{"formula": "TiNiGeV", "sg": "Pmn21", "case": "(100) slab, film 4.2 angstroms in thickness", "xc": "optB86b-vdW", "E_vac − E_F [eV]": 4.72}
{"formula": "low quartz (SiO2)", "xc": "DFT (LDA)", "computed lowest direct band-gap energy E_dir [eV]": 6.160, "measured": "SiO2 (P42/mnm): optical gap 8.75 eV (single crystal, 290 K, optical absorption threshold)"}
{"formula": "In3PAsSb", "sg": "P3m1", "xc": "DFT-PBEsol", "lowest ω_opt(Γ) (< 0 if imaginary) [cm⁻¹]": 28.39}
{"formula": "NaLiBa2H6", "sg": "Fm-3m", "case": "Pb substituting for Na, 1 in 4", "xc": "DFT-PBEsol", "ΔE_sub [eV]": 3.59}
{"formula": "CuAl7", "sg": "R-3m", "case": "(11-20) surface, 5.7 Å film", "xc": "DFT-PBE", "E_vac − E_F [eV]": 4.20}
{"formula": "Hf4CN2", "sg": "I4/mmm", "case": "(100) slab, film 4.5 angstroms in thickness", "xc": "PET-OMat-S (machine-learned potential)", "surface energy γ [J m-2]": 1.60}
{"formula": "Li2ClF", "sg": "P4/mmm", "case": "(110) slab, film 7.2 angstroms in thickness", "xc": "r2SCAN+D3(BJ)", "remark": "doubtful: the cells may differ in a second way, such as a distortion that only some of them made, so their differences needn't come from the stated change", "computed E_gap [eV]": 6.98}
{"formula": "LiF", "case": "V_F⁰, cell size N_atoms = 32", "xc": "DFT-PBEsol", "net spin magnetization integrated over the cell [μ_B]": 1, "largest local magnetic moment (spin contribution) [μ_B]": 0.018}
{"formula": "ScCu2InO4", "sg": "P-3m1", "case": "N_O (site 2 of 2), 25% N doping", "xc": "HSEsol", "remark": "doubtful", "computed largest gap near E_F [eV]": 1.932, "net spin magnetization integrated over the cell [μ_B]": 0.358, "largest local magnetic moment (spin contribution) [μ_B]": 0.158}
{"formula": "φ-AgIn2", "sg": "I4/mcm", "case": "(101) slab, film 4.5 angstroms in thickness", "xc": "DFT-PBE", "remark": "doubtful", "density of states within about 0.2 eV of the Fermi energy [states/eV per atom]": 0.563}
{"formula": "θ-Al2O3", "sg": "C2/m", "case": "(100) slab, film 5.8 angstroms in thickness", "xc": "DFT-PBE", "nearest-neighbor distance averaged over all atoms [Å]": 1.799, "height difference between the highest and lowest nuclei in the film [Å]": 3.926, "shortest nearest-neighbor distance [Å]": 1.781}
{"formula": "LiGe2N3", "sg": "Cmc21", "case": "C_N (4-fold site), 1/18 substitution", "xc": "SCAN", "net spin magnetization integrated over the cell [μ_B]": 1, "largest local magnetic moment (spin contribution) [μ_B]": 0.393}
{"formula": "ZnCdHg10Te12", "sg": "P1", "xc": "PET-OMAD-S (machine-learned potential)", "K_0 [GPa]": 31}
{"formula": "Lu2S3", "sg": "R-3c", "case": "(0001) surface, 6.0 Å film", "xc": "r2SCAN+D4", "VBM depth below vacuum [eV]": 4.91}
{"formula": "YNbO4", "sg": "P21", "case": "(100) slab, film 15.3 angstroms in thickness", "xc": "MACE-MPA-0 (machine-learned potential)", "surface energy γ [J m-2]": 0.85}
{"formula": "CoCuAl3", "sg": "P3m1", "xc": "DFT (LDA)", "remark": "without LO-TO splitting", "highest optical phonon frequency at Γ [cm⁻¹]": 388}
{"formula": "WMoSe4", "case": "neutral Mo vacancy in a sheet, 36-atom cell, from the pure elements", "xc": "DFT-PBE", "remark": "doubtful: it includes the strain energy of another functional's geometry", "formation enthalpy [eV]": 5.73}
{"formula": "MgCuAl2", "sg": "Cmcm", "case": "(001) surface, 10.6 Å film", "xc": "DFT-PBEsol", "surface energy γ [J m-2]": 1.58}
{"formula": "In3Al3S2Se4", "sg": "Cm", "xc": "PBE+D3(BJ)", "density ρ [g cm⁻³]": 4.351, "nearest-neighbor distance averaged over all atoms [Å]": 2.492, "lattice parameter along the a axis [Å]": 16.47, "unit-cell edge length b [Å]": 3.810, "length of lattice vector c [Å]": 11.96, "β angle of the conventional unit cell [degrees]": 125.0}
{"formula": "beta-Si3N4", "sg": "P63/m", "xc": "PBE+D3(BJ)", "remark": "doubtful: it includes the strain energy of another functional's geometry", "formation energy [eV/atom]": -1.21, "measured": "formation enthalpy -828 kJ/mol (powder, 298.15 K, fluorine combustion calorimetry)"}
{"formula": "WMoSSe3", "sg": "Pmn21", "case": "sheet, 3 layers", "xc": "PBE+D3(BJ)", "remark": "doubtful", "electron effective mass m* [mₑ]": 0.74}
{"formula": "BiSbSn2O7", "sg": "Imma", "xc": "SevenNet-0 (machine-learned potential)", "remark": "doubtful: the cell and its end members may not have kept one structure", "mixing energy relative to Bi2Sn2O7 and Sb2Sn2O7 in the Fd-3m structure [meV/atom]": -4.937}
{"formula": "ScHf3", "sg": "P63/mmc", "xc": "revPBE", "density of states within about 0.2 eV of the Fermi energy [states/eV per atom]": 0.732}
{"formula": "La3Sn7", "sg": "Cmmm", "case": "In_Sn (site 2 of 4), 14.3% In doping", "xc": "DFT-PBE", "density of states within about 0.4 eV of the Fermi energy [states/eV per atom]": 0.570}